According to G₀W₀@r²SCAN, InGaTe3 (Cc) (start: r²SCAN) has a minimum direct gap from r²SCAN-based G₀W₀ of 1.64 eV and a difference between the direct and fundamental band gaps (G0W0 from r2SCAN) of 0.02 eV.
According to G₀W₀@r²SCAN, pyrochlore Ta2Cd2O7 (start: r²SCAN) has a minimum direct gap from r²SCAN-based G₀W₀ of 4.27 eV and a difference between the direct and fundamental band gaps (G0W0 from r2SCAN) of 0.45 eV.
At the G₀W₀@r²SCAN level, alpha-Al4SiC4 (start: r²SCAN) shows a minimum direct gap from r²SCAN-based G₀W₀ of 2.92 eV and a difference between the direct and fundamental band gaps (G0W0 from r2SCAN) of 0.71 eV. Measurements on Al4SiC4 (P63mc) find a smallest direct gap of 3.2 eV (hexagonal wurtzite-type Al4SiC4, phase modulated spectroscopic ellipsometry).
According to G₀W₀@r²SCAN, Sc2O3 (R-3c) (start: r²SCAN) has a minimum direct gap from r²SCAN-based G₀W₀ of 6.96 eV and a difference between the direct and fundamental band gaps (G0W0 from r2SCAN) of 0.15 eV. Measurements on Sc2O3 (Ia-3) find a band gap of 5.7 eV.
At the G₀W₀@r²SCAN level, SnTiO4 (Cmmm) (start: r²SCAN) shows a minimum direct gap from r²SCAN-based G₀W₀ of 3.67 eV and a difference between the direct and fundamental band gaps (G0W0 from r2SCAN) of 0.00 eV.
According to G₀W₀@r²SCAN, Al2CdGeN4 (I-42m) (start: r²SCAN) has a minimum direct gap from r²SCAN-based G₀W₀ of 3.74 eV and a difference between the direct and fundamental band gaps (G0W0 from r2SCAN) of 0.04 eV.
According to G₀W₀@r²SCAN, ordered AuTe0.5S0.5 (Cm) (start: r²SCAN) has a minimum direct gap from r²SCAN-based G₀W₀ of 1.63 eV and a difference between the direct and fundamental band gaps (G0W0 from r2SCAN) of 1.17 eV.
At the G₀W₀@r²SCAN level, AlHg2AgTe4 (I-42m) (start: r²SCAN) shows a minimum direct gap from r²SCAN-based G₀W₀ of 0.99 eV and a difference between the direct and fundamental band gaps (G0W0 from r2SCAN) of 0.00 eV.
According to G₀W₀@r²SCAN, TaTiSbO6 (P-1) has a minimum direct gap from r²SCAN-based G₀W₀ of 4.29 eV and a difference between the direct and fundamental band gaps (G0W0 from r2SCAN) of 0.04 eV.
According to G₀W₀@r²SCAN, Mg2ZnS3 (Cc) (start: r²SCAN) has a minimum direct gap from r²SCAN-based G₀W₀ of 4.85 eV and a difference between the direct and fundamental band gaps (G0W0 from r2SCAN) of 0.00 eV.
At the G₀W₀@r²SCAN level, ScAuS2 (R-3m) (start: r²SCAN) shows a minimum direct gap from r²SCAN-based G₀W₀ of 3.54 eV and a difference between the direct and fundamental band gaps (G0W0 from r2SCAN) of 0.90 eV.
At the G₀W₀@r²SCAN level, orthorhombic InS (start: r²SCAN) shows a minimum direct gap from r²SCAN-based G₀W₀ of 2.52 eV and a difference between the direct and fundamental band gaps (G0W0 from r2SCAN) of 0.57 eV. Experimentally, InS (Pnnm) has a smallest direct gap of 2.58 eV (orthorhombic, single crystal, 10 K, optical absorption).
According to G₀W₀@r²SCAN, Cd2MgSe2S (Cmc2_1) (start: r²SCAN) has a minimum direct gap from r²SCAN-based G₀W₀ of 2.90 eV and a difference between the direct and fundamental band gaps (G0W0 from r2SCAN) of 0.00 eV.
At the G₀W₀@r²SCAN level, Sn2ZrO6 (P-31m) (start: r²SCAN) shows a minimum direct gap from r²SCAN-based G₀W₀ of 5.51 eV and a difference between the direct and fundamental band gaps (G0W0 from r2SCAN) of 0.00 eV.
At the G₀W₀@r²SCAN level, ordered Mg2.5Zn0.5N2 (Pmmn) (start: r²SCAN) shows a minimum direct gap from r²SCAN-based G₀W₀ of 2.55 eV and a difference between the direct and fundamental band gaps (G0W0 from r2SCAN) of 0.11 eV.
According to G₀W₀@r²SCAN, β-Ge3N4 (P6_3/m) (start: r²SCAN) has a minimum direct gap from r²SCAN-based G₀W₀ of 4.13 eV and a difference between the direct and fundamental band gaps (G0W0 from r2SCAN) of 0.00 eV.
According to G₀W₀@r²SCAN, PbPr2Se4 (I-42d) (start: r²SCAN) (remark: 4f levels left out) has a minimum direct gap from r²SCAN-based G₀W₀ of 2.74 eV and a difference between the direct and fundamental band gaps (G0W0 from r2SCAN) of 0.11 eV.
According to G₀W₀@r²SCAN, ottemannite Sn2S3 (start: r²SCAN) has a minimum direct gap from r²SCAN-based G₀W₀ of 1.30 eV and a difference between the direct and fundamental band gaps (G0W0 from r2SCAN) of 0.05 eV.
At the G₀W₀@r²SCAN level, chalcopyrite MgSiP2 (start: r²SCAN) shows a minimum direct gap from r²SCAN-based G₀W₀ of 2.31 eV and a difference between the direct and fundamental band gaps (G0W0 from r2SCAN) of 0.00 eV. When MgSiP2 (I-42d) is measured, the band gap is 2.34 eV (chalcopyrite, UV-vis-NIR transmittance).
According to G₀W₀@r²SCAN, CaSb2Te4 (R-3m) (start: r²SCAN) has a minimum direct gap from r²SCAN-based G₀W₀ of 0.96 eV and a difference between the direct and fundamental band gaps (G0W0 from r2SCAN) of 0.00 eV.
At the G₀W₀@r²SCAN level, ZrNa2Se3 (C2/m) (start: r²SCAN) shows a minimum direct gap from r²SCAN-based G₀W₀ of 2.73 eV and a difference between the direct and fundamental band gaps (G0W0 from r2SCAN) of 0.16 eV.
According to G₀W₀@r²SCAN, Ba3SiO5 (I4/mcm) (start: r²SCAN) has a minimum direct gap from r²SCAN-based G₀W₀ of 5.76 eV and a difference between the direct and fundamental band gaps (G0W0 from r2SCAN) of 0.03 eV.
According to G₀W₀@r²SCAN, HfCa6O8 (Fm-3m) (start: r²SCAN) has a minimum direct gap from r²SCAN-based G₀W₀ of 6.99 eV and a difference between the direct and fundamental band gaps (G0W0 from r2SCAN) of 0.00 eV.
According to G₀W₀@r²SCAN, BaSrO2 (R-3m) (start: r²SCAN) has a minimum direct gap from r²SCAN-based G₀W₀ of 4.63 eV and a difference between the direct and fundamental band gaps (G0W0 from r2SCAN) of 0.00 eV.